Simulation summary

1. Sc4InN5 (R-3m): PET-OMat-S (machine-learned potential) bulk modulus K 186 GPa
2. cubic GeNiSi (F-43m, cubic), (110) slab, 7.8 Å thick layer: PET-OMat-S (machine-learned potential) surface energy σ 0.94 J m-2
3. 2H-ScCuO2 (P63/mmc, hexagonal), (11-20) slab, 8.1 Å thick layer: PBE average nearest-neighbor distance 1.891 angstrom, slab thickness d between the centres of the outermost atoms 6.368 angstrom, min. internuclear distance 1.827 angstrom
4. Ga5AlN5P (R3), neutral N vacancy (site 1 of 3), 24-atom cell: HSE06 (remark: doubtful: the moment doesn't fit the electron count, so bands are partly filled on this k-mesh) calculated largest eigenvalue gap in the neighborhood of the Fermi level 2.405 eV, calculated energy separation between the highest filled and lowest empty states 0.000 eV, cell spin magnetic moment 0.500 μ_B, highest spin magnetic moment among all atomic sites 0.071 μ_B
5. zincite (ZnO), (10-10) slab, 8.5 Å thick layer: LDA (remark: doubtful: it includes the strain energy of another functional's geometry) surface energy σ 1.04 J m-2
6. PdNiGeSi (Pmm2), (110) surface, 4.6 Å film: PBEsol average nearest-neighbor distance 2.417 angstrom, slab thickness d between the centres of the outermost atoms 2.593 angstrom, min. internuclear distance 2.366 angstrom
7. FeSi-type MnSi, (001) slab, 4.5 Å thick layer: PBEsol (remark: doubtful: it includes the strain energy of another functional's geometry) surface energy σ 2.39 J m-2
8. MgZn7O8 (Fm-3m): rigid-ion Morse (force field) volume per atom 9.1 Å3/atom
9. tetragonal Si3C (P-4m2, tetragonal), B incorporated on the C sublattice, 1/8 substitution: r2SCAN (remark: doubtful) average DOS within approximately ±0.4 eV of the Fermi level 0.145 states/eV per atom
10. tetragonal KAlTe2 (I4/mcm, tetragonal): LDA formation energy -0.79 eV atom⁻¹
11. monoclinic Cs4Sb3As2P (Cm, monoclinic): LDA reciprocal of the direction-averaged inverse hole effective mass 0.453 m0
12. trigonal LaAl2Ge2 (P-3m1, trigonal): r2SCAN+rVV10 average DOS within approximately ±0.4 eV of the Fermi level 0.343 states/eV per atom
13. tetragonal Li3PS4 (I-42m, tetragonal), (100) slab, 11.1 Å thick layer: r2SCAN+rVV10 surface energy σ 0.63 J m-2
14. cubic BN (F-43m, cubic), (110) slab, 7.7 Å thick layer: revTPSS ionization potential (IP) 6.64 eV
15. orthorhombic In2Ga2AsN3 (Fmm2, orthorhombic): PET-OMAD-S (machine-learned potential) bulk modulus K 117 GPa
16. monoclinic MoWS4 (C2/m, monoclinic), isolated sheet, 3-layer: vdW-DF-C09 calculated bandgap 1.00 eV [experiment: MoWS4 (alloy, P63/mmc): band gap 2.2 eV (1 layer, 300 K, scanning tunnelling spectroscopy)]
17. orthorhombic In5GaAl2P8 (Amm2, orthorhombic): PBE mean nearest-neighbour (NN) distance of indium for a coordination number of 4 2.563 angstrom
18. monoclinic HfTi2ZrS8 (P2/m, monoclinic): PBE+D3(BJ) formation energy -1.54 eV atom⁻¹
19. monoclinic GaAl (Cm, monoclinic), (010) slab, 5.9 Å thick layer: PBEsol average DOS within approximately ±0.2 eV of the Fermi level 0.473 states/eV per atom
20. CoIrPdNi5Si8 (Pm): PBEsol formation energy -0.62 eV atom⁻¹
21. GaSb, thin (110)-oriented layer, t ≈ 9 Å, outermost Sb atoms replaced with As: HSE06@PBE ionization potential (IP) 4.97 eV
22. trigonal TaSnS2Se2 (P3m1, trigonal), Cl incorporated on the Se sublattice (next to 3 Ta), 5.56% Cl-doped: PBE+D3(BJ) a 3.586 angstrom, cell parameter along the c axis 11.91 angstrom, mean dopant–neighbour distance over the 3 closest atoms 2.763 angstrom, atomic volume change ΔΩ/Ω_0 0.966 %
23. trigonal ScGe2SbS5 (P3m1, trigonal): revTPSS (remark: doubtful: it includes the strain energy of another functional's geometry) formation energy -0.71 eV atom⁻¹
24. tetragonal RbNaH2 (P4/mmm, tetragonal): PBEsol average high-frequency dielectric constant 3.215, long-wavelength refractive index n_∞ averaged over polarisation directions 1.793, n_e − n_o -0.020
25. β-FeB (Pnma), (001) surface, 8.0 Å film: LDA electron work function 4.87 eV [experiment: FeB (Pnma): work function 3.6 eV]
26. tetragonal PbSbO2Br (I4mm, tetragonal), (100) slab, 5.9 Å thick layer: RPBE calculated direct band gap 1.244 eV [experiment: bulk PbSbO2Br (alloy, I4/mmm): band gap 2.67 eV (UV/Vis diffuse reflectance)]
27. tetragonal ThSi2 (I41/amd, tetragonal), (110) slab, 4.3 Å thick layer: PBEsol electron work function 3.71 eV
28. monoclinic TaWSi4 (C2/m, monoclinic), neutral vacancy on the W sublattice, 36-atom supercell, elemental reference states: r2SCAN+SOC (remark: doubtful: it includes the strain energy of another functional's geometry) formation energy 4.00 eV
29. ferroelectric orthorhombic HfO2: HSE06@PBE calculated direct band gap 6.527 eV [experiment: HfO2 (phase not stated): smallest direct gap 5.9 eV]
30. monoclinic HfTiSiGe (Pm, monoclinic): PET-MAD-S 1.6 (machine-learned potential) VRH shear modulus G 80.35 GPa, isotropic Young's modulus in the Voigt–Reuss–Hill (VRH) scheme 199.8 GPa, isotropic Poisson ratio (VRH) 0.243
31. rhombohedral AgP2BiSe6 (R-3, rhombohedral), isolated sheet, 3-layer: r2SCAN+rVV10 calculated direct band gap 1.842 eV [experiment: AgP2BiSe6 (R-3): smallest direct gap 1.67 eV (at 20 K, by thermoreflectance, on a thin flake)]
32. Zn3Sn (Pmmn), Ga substituting for Zn (next to 3 Sn and 7 Zn), 16.7% Ga: PBE average DOS within approximately ±0.4 eV of the Fermi level 0.365 states/eV per atom